Within PBEsol+SOC, the (001) surface of Ba2NiN2 in I4/mmm (18.9 Å film) is found to have a largest spin moment on one atom of 0.914 μB and a largest orbital moment on one atom, in size of 0.017 μB.
TaV2MoO6 in P1 was studied in r2SCAN+D3(BJ)-ATM (remark: doubtful), where its largest spin moment on one atom equals 2.111 μB.
Within r2SCANh, KAgReBr6 in P312 is found to have a largest spin moment on one atom of 2.595 μB.
Within DFT (r2SCAN), the (100) surface of Sr2CuOsO6 in I4/m (10.7 Å film) is found to have a largest spin moment on one atom of 0.946 μB.
Within DFT (r2SCAN), UTi₂O₆ in #12 is found to have a largest spin moment on one atom of 1.875 μB.
Nb₂FeGa₃(101̄0) surface in #194 (8.7 Å film) was studied in SOGGA (remark: doubtful), where its largest spin moment on one atom equals 0.007 μB.
Within DFT (r2SCAN), Ta₂VO₆ in #12 is found to have a largest spin moment on one atom of 2.376 μB.
Within MS0, RbFeS₂ in #71 is found to have a largest spin moment on one atom of 3.322 μB. Measurements on RbFeS2 (C2/c) find an ordered moment of 1.83 μB (for Fe).
DyNbO4 in C2/c was studied in DFT (PBEsol), where its largest spin moment on one atom equals 4.860 μB.
CuSiO₃ in #11 was studied in rev-vdW-DF2 (remark: not the ground state), where its largest spin moment on one atom equals 0.634 μB.
Within SOGGA, RbNiInCl6 in P312 is found to have a largest spin moment on one atom of 1.459 μB.
Mn₂GeSe₄(101) surface in #121 (5.1 Å film) was studied in DFT (r2SCAN) (remark: not the ground state), where its largest spin moment on one atom equals 4.405 μB.
Within hybrid DFT (HSE06), CrTi₂NbN₄ in #160 is found to have a largest spin moment on one atom of 2.533 μB.
An As-on-S substitution in Ba₃SSe₂ in #15 (1 in 6) was studied in revPBE0 (remark: doubtful: differences from other cells or methods may come from unequal k-meshes, smearings or other settings), where its largest spin moment on one atom equals 0.340 μB.
Within DFT (r2SCAN), a B-on-N substitution in pyrite-type SiN₂ (1 in 16) (remark: doubtful: two programs disagree under PBEsol) is found to have a largest spin moment on one atom of 0.536 μB.
Within HISS, RuRhCo(110) surface in #107 (9.3 Å film) (remark: doubtful: the cells may be in different spin or electronic states, so their differences needn't come from the stated change) is found to have a largest spin moment on one atom of 2.510 μB.